DFT results

- rhombohedral CoAg$_{2}$Cu in R3m, no. 160, uniaxially strained by -1% along [0001]: DFT (PBE) density of electronic states g(E) within roughly 0.2 eV on either side of the Fermi level 0.718 states/eV per atom, mean Fermi speed 4.123 10⁵ m/s, spin polarization near the Fermi level -58.61 %, highest spin magnetic moment among all atomic sites 1.753 Bohr magnetons, strain-induced change in total energy 0.733 meV per atom, tension-positive uniaxial stress -1.524 GPa
- Ta2WCN2 in #6, +3.6% uniaxial strain parallel to [001]: r2SCAN meta-GGA density of electronic states g(E) within roughly 0.2 eV on either side of the Fermi level 0.137 states/eV per atom, strain-induced change in total energy 19.01 meV per atom, tension-positive uniaxial stress 15.06 GPa
- orthorhombic MgVPBr in Pmm2, no. 25: DFT (PBE) density of electronic states g(E) within roughly 0.2 eV on either side of the Fermi level 0.616 states/eV per atom, mean Fermi speed 2.297 10⁵ m/s, spin polarization near the Fermi level 96.01 %, highest spin magnetic moment among all atomic sites 3.209 Bohr magnetons
- trigonal HfTe$_{2}$ (hafnium ditelluride) in P$\bar{3}$m1, no. 164, ε$_{biax}$ = +2.4% in the (0001) plane: DFT-LDA density of electronic states g(E) within roughly 0.2 eV on either side of the Fermi level 0.274 states/eV per atom, mean Fermi speed 4.443 10⁵ m/s
- monoclinic PdNi$_{3}$GeSi$_{3}$ in Pm, no. 6, pressurized to 16 GPa: r2SCAN+rVV10 density of electronic states g(E) within roughly 0.2 eV on either side of the Fermi level 0.265 states/eV per atom
- Th2BiN2 in I4/mmm: DFT-LDA density of electronic states g(E) within roughly 0.2 eV on either side of the Fermi level 0.168 states/eV per atom
- hexagonal ZrN (zirconium nitride) in P6$_{3}$/mmc, no. 194, in the unit cell of NbN: DFT (PBEsol) density of electronic states g(E) within roughly 0.2 eV on either side of the Fermi level 0.296 states/eV per atom, mean Fermi speed 5.335 10⁵ m/s
- hexagonal ZrSi (zirconium monosilicide) in P6$_{3}$/mmc, no. 194, ε$_{biax}$ = +1.6% in the (0001) plane: DFT (PBEsol) (remark: doubtful: the k-mesh, or the interpolation on it, may be too coarse) density of electronic states g(E) within roughly 0.2 eV on either side of the Fermi level 0.349 states/eV per atom, mean Fermi speed 4.125 10⁵ m/s
- face-centered cubic palladium: optB88-vdW density of electronic states g(E) within roughly 0.2 eV on either side of the Fermi level 2.203 states/eV per atom, mean Fermi speed 2.794 10⁵ m/s, G$_{Hill}$ 42.30 GPa, Young's modulus (Voigt–Reuss–Hill average) 117.4 GPa, elastic modulus C$_{11}$ 205.8 GPa, elastic modulus C$_{12}$ 159.1 GPa [experimental value: shear modulus = 46 GPa, Young's modulus = 117 GPa (99.5% purity), C11 = 226.2 GPa (280 K), C12 = 176.1 GPa (fcc, 0 K)]
- tetragonal ThNi$_{2}$P$_{2}$ in P4/nmm, no. 129, ε$_{biax}$ = +2.25% in the (100) plane: r2SCAN+rVV10 density of electronic states g(E) within roughly 0.2 eV on either side of the Fermi level 0.415 states/eV per atom
- CrB-type ThRh: DFT (PBEsol) density of electronic states g(E) within roughly 0.2 eV on either side of the Fermi level 0.600 states/eV per atom, mean Fermi speed 5.725 10⁵ m/s, G$_{Hill}$ 22.00 GPa, Young's modulus (Voigt–Reuss–Hill average) 62.42 GPa, Poisson's ratio ν$_{H}$ in the Hill approximation 0.419, longitudinal wave speed c$_{L}$ in a polycrystal 3.560 km/s
- cubic SnTe (tin telluride) in Fm$\bar{3}$m, no. 225, in the unit cell of GeTe: PBEsol+SOC (remark: doubtful) density of electronic states g(E) within roughly 0.2 eV on either side of the Fermi level 0.097 states/eV per atom
- ZrSnS$_{2}$Se$_{2}$, two-dimensional crystal: DFT (PBE) (remark: doubtful) density of electronic states g(E) within roughly 0.2 eV on either side of the Fermi level 0.128 states/eV per atom
- Ni2TlSe2 in I4/mmm: revTPSS density of electronic states g(E) within roughly 0.2 eV on either side of the Fermi level 0.927 states/eV per atom
- orthorhombic TaNbAsP in Imm2, no. 44: DFT (PBE) density of electronic states g(E) within roughly 0.2 eV on either side of the Fermi level 0.150 states/eV per atom, mean Fermi speed 3.470 10⁵ m/s
- tetragonal CdMg$_{3}$SeTe$_{3}$ in P4/mmm, no. 123: DFT (PBEsol) (remark: doubtful) density of electronic states g(E) within roughly 0.2 eV on either side of the Fermi level 0.085 states/eV per atom
- orthorhombic WRuO$_{4}$ in Cmmm, no. 65, -3% biaxial (010) strain at constant perpendicular cell length: r2SCAN meta-GGA density of electronic states g(E) within roughly 0.2 eV on either side of the Fermi level 0.384 states/eV per atom
- monoclinic GeSi$_{6}$C in Pm, no. 6, ε$_{biax}$ = +2% in the (010) plane: DFT (PBEsol) (remark: doubtful) density of electronic states g(E) within roughly 0.2 eV on either side of the Fermi level 0.122 states/eV per atom
- rhombohedral Au$_{2}$InSnSb$_{2}$ in R3m, no. 160, uniaxially strained by -0.75% along [0001]: PBE+D3(BJ) density of electronic states g(E) within roughly 0.2 eV on either side of the Fermi level 0.423 states/eV per atom
- MnP-type nickel germanide: DFT (PBEsol) density of electronic states g(E) within roughly 0.2 eV on either side of the Fermi level 0.323 states/eV per atom
- hcp thallium: WC density of electronic states g(E) within roughly 0.2 eV on either side of the Fermi level 0.410 states/eV per atom, ħω_p (directional average) 7.751 eV, basal-plane Drude plasma energy ħω_p 7.250 eV, c-axis Drude plasma frequency 8.667 eV, directionally averaged resistivity–mean free path product 10.86 10⁻¹⁶ Ω m², product of resistivity and electron mean free path in the ab plane 12.43 10⁻¹⁶ Ω m²
- hcp Ag in P63/mmc: PBE+D3(BJ) density of electronic states g(E) within roughly 0.2 eV on either side of the Fermi level 0.286 states/eV per atom, mean Fermi speed 13.17 10⁵ m/s
- ordered PtS$_{0.5}$Te$_{0.5}$, two-dimensional crystal, uniaxial strain ε$_{xx}$ = +0.5%, x ∥ shortest lattice vector: DFT-LDA density of electronic states g(E) within roughly 0.2 eV on either side of the Fermi level 0.552 states/eV per atom, strain-induced change in total energy 0.092 meV per atom, uniaxial membrane stress (negative in compression) 0.224 N/m
- T′-neodymium cuprate in I4/mmm, no. 139, applied [100]–[001] shear of +3.6%: DFT (PBE) density of electronic states g(E) within roughly 0.2 eV on either side of the Fermi level 1.404 states/eV per atom, spin polarization near the Fermi level 94.15 %, highest spin magnetic moment among all atomic sites 2.739 Bohr magnetons, strain-induced change in total energy 1.610 meV per atom, shear stress σ$_{s}$ 1.109 GPa [experimental value: unstrained Nd2CuO4 (I4/mmm): ordered moment = 1.3 μB (for Nd, 0.4 K, neutron diffraction)]